{"formula": "RbTaP2O8", "sg": "C2/m", "case": "+1.5% uniaxial strain along [001]", "xc": "SCAN", "remark": "doubtful", "hole mass (harmonic mean over directions) [m_e]": 3.519}
{"formula": "Al2NiCoIr2Hf2", "sg": "P-4m2, #115", "case": "uniaxial [100] strain of -1%", "xc": "r2SCAN", "lattice constant c [Å]": 6.241, "density [g/cm³]": 12.86, "mean distance to the nearest neighbour [Å]": 2.663, "shortest distance from Ni to its first shell of neighbours [Å]": 2.667, "longest distance from Ni to its first shell of neighbours [Å]": 2.699, "mean transverse strain [%]": 0.331}
{"formula": "Fe2Co3PdNi2", "sg": "Cmmm", "xc": "HISS", "theoretical band gap [eV]": 0.00}
{"formula": "B2 ZnLu", "sg": "Pm-3m, #221", "case": "-0.8% (001) biaxial strain", "xc": "CHGNet 0.3.0 (machine-learned potential)", "energy relative to the unstrained cell [meV/atom]": 0.444, "mean in-plane stress, positive in tension [GPa]": -0.419}
{"formula": "indium bromide InBr", "sg": "Cmcm, #63", "case": "-4.5% (010) biaxial strain", "xc": "PBEsol", "longest distance from Br to its first shell of neighbours [Å]": 3.108, "strain normal to the (010) plane [%]": 4.727}
{"formula": "SnRb2H5F", "sg": "I4mm, #107", "case": "uniaxial [100] strain of +0.75%", "xc": "r2SCAN", "volume [Å³/atom]": 17.6}
{"formula": "NpAl2", "sg": "Fd-3m", "experiment": "band gap 0 eV (MgCu2 type, metallic, no gap)", "xc": "HSEsol", "theoretical band gap [eV]": 0.00}
{"formula": "TaNb9", "sg": "P4/mmm", "case": "-1% biaxial strain in the (001) plane", "xc": "PBEsol", "mean in-plane stress, positive in tension [GPa]": -2.409}
{"formula": "ScHI2", "sg": "R3m", "case": "+4.5% shear strain between [1-100] and [0001]", "xc": "r2SCAN+D3(BJ)", "theoretical smallest direct gap [eV]": 2.596}
{"formula": "MnFe8Ni3", "sg": "Pmmm", "case": "at 10 GPa", "xc": "HSE03", "density of states within about 0.4 eV of the Fermi level [states/eV per atom]": 0.300, "spin polarisation near the Fermi level [%]": -18.99, "largest spin moment on one atom [μB]": 3.835}
{"formula": "Zn3STe2", "sg": "C222, #21", "xc": "HSE06", "lattice constant a [Å]": 4.243, "lattice constant b [Å]": 7.021, "lattice constant c [Å]": 9.368, "density [g/cm³]": 5.753, "mean distance to the nearest neighbour [Å]": 2.556, "shortest distance from S to its first shell of neighbours [Å]": 2.464}
{"formula": "FeSi-type RuSi", "sg": "P213", "case": "+2.4% uniaxial strain along [110], other dimensions held", "experiment": "unstrained RuSi (P213): band gap 0.31 eV (activated resistivity)", "xc": "GLLB-SC", "theoretical smallest direct gap [eV]": 0.393}
{"formula": "BaScAgSe3", "sg": "P21/m", "case": "+1.6% biaxial strain in the (001) plane", "xc": "SCAN0", "theoretical band gap [eV]": 2.47}
{"formula": "intermetallic ZrGa6", "sg": "Fm-3m, #225", "xc": "LDA", "formation energy [eV/atom]": -0.26}
{"formula": "cubic BaTiO3", "sg": "Pm-3m", "case": "at 16 GPa", "experiment": "BaTiO3 (P4mm): electron mass 6.5 m_e (n-type)", "xc": "optB88-vdW", "mean electron effective mass [m_e]": 0.54}
{"formula": "V3WS4Se2Te2", "sg": "P3m1, #156", "case": "fixed WMo3S4Se2Te2 cell", "xc": "PBEsol+DMFT", "largest lasting moment of a d shell in the paramagnet [μB]": 0.749, "largest instantaneous moment of a d shell [μB]": 1.966, "mass enhancement of the quasiparticles": 1.632}
{"formula": "intermetallic GdNb2Al4", "sg": "I4/mmm, #139", "xc": "LDA", "net magnetic moment [μB/atom]": 1.03}
{"formula": "manganese germanide Mn3Ge", "sg": "P63/mmc, #194", "case": "external pressure of 4 GPa", "experiment": "Mn3Ge (P63/mmc): ordered moment 2.5 μB (for Mn, roughly, at 100 K, by neutron diffraction, on a powder)", "xc": "r2SCAN", "remark": "doubtful: the run may have ended in a false, metastable or unconverged electronic or spin state", "density of states within about 0.2 eV of the Fermi level [states/eV per atom]": 0.796, "spin polarisation near the Fermi level [%]": -17.79, "largest spin moment on one atom [μB]": 1.912}
{"formula": "intermetallic Sc5In4Ga", "sg": "P4/mmm, #123", "xc": "r2SCAN", "lattice constant a [Å]": 3.207, "lattice constant c [Å]": 21.03, "density [g/cm³]": 5.786, "mean distance to the nearest neighbour [Å]": 3.067}
{"formula": "MgSnF6", "sg": "R-3", "xc": "HSE06", "elastic constant C33 [GPa]": 74.51, "elastic constant C44 [GPa]": 34.51, "longitudinal speed of sound in a polycrystal [km/s]": 3.826, "transverse speed of sound in a polycrystal [km/s]": 2.749, "elastic Debye temperature [K]": 362.8}
{"formula": "intermetallic Fe3Al", "sg": "I4/mmm, #139", "experiment": "Fe3Al (Fm-3m): ordered moment 2.2 μB (for Fe, Fe site with eight Fe neighbours)", "xc": "vdW-DF-cx", "density of states within about 0.2 eV of the Fermi level [states/eV per atom]": 0.906, "spin polarisation near the Fermi level [%]": -39.57, "largest spin moment on one atom [μB]": 2.332}
{"formula": "VTiCSi", "sg": "P-3m1, #164", "xc": "HSE06", "lowest optical phonon at the zone centre (negative if imaginary) [cm⁻¹]": 134.3}
{"formula": "intermetallic CoCu2In3", "sg": "P-3m1, #164", "xc": "MS1", "density of states within about 0.2 eV of the Fermi level [states/eV per atom]": 0.362}
{"formula": "CoMn", "sg": "P-3m1", "xc": "PET-OMat-S (machine-learned potential)", "shear modulus (Hill average) [GPa]": 82.27, "Young's modulus (Hill average) [GPa]": 193.9, "elastic constant C11 [GPa]": 231.0, "elastic constant C12 [GPa]": 54.35, "elastic constant C13 [GPa]": 29.05, "elastic constant C33 [GPa]": 219.8}
{"formula": "lithium niobium vanadium sulfide Li2NbVS4", "sg": "P-6m2, #187", "xc": "PBEsol", "remark": "doubtful: the result may have an error that comes from the set-up or the analysis", "mean electron effective mass [m_e]": 0.85}
{"formula": "intermetallic TmMn2Sn2", "sg": "I4/mmm, #139", "xc": "PBEsol+DMFT", "largest lasting moment of a d shell in the paramagnet [μB]": 3.053, "largest instantaneous moment of a d shell [μB]": 3.318}
{"formula": "NdCN2F", "sg": "Cmcm, #63", "xc": "PBEsol", "density [g/cm³]": 5.483, "mean distance to the nearest neighbour [Å]": 1.689, "lattice constant a [Å]": 3.651, "lattice constant b [Å]": 8.911, "lattice constant c [Å]": 7.568, "mean distance from the Nd site to its 9 nearest neighbours [Å]": 2.554}
{"formula": "lanthanum silver telluride LaAg5Te4", "sg": "C2/m, #12", "xc": "r2SCAN", "density [g/cm³]": 6.898, "mean distance to the nearest neighbour [Å]": 2.838, "lattice constant a [Å]": 9.191, "lattice constant b [Å]": 14.75, "lattice constant c [Å]": 4.669, "β of the conventional cell [°]": 115.3}
{"formula": "beta-InSe", "case": "input structure in space group P63/mmc", "experiment": "InSe (3-layer polytype, R3m): bulk modulus 35 GPa (ultrasonic measurement)", "xc": "rVV10", "bulk modulus [GPa]": 28}
{"formula": "Xe", "sg": "P63/mmc", "case": "at 8 GPa", "xc": "PBEsol+D3", "volume [Å³/atom]": 35.2}
{"formula": "Mg4NiRhFe2Sb4", "sg": "I222", "xc": "r2SCAN", "remark": "doubtful: it includes the strain energy of another functional's geometry", "formation energy [eV/atom]": -0.31}
{"formula": "strontium molybdenum tungsten sulfide SrMoW5S8", "sg": "P1, #1", "case": "external pressure of 5 GPa", "xc": "PBEsol", "volume [Å³/atom]": 17.4}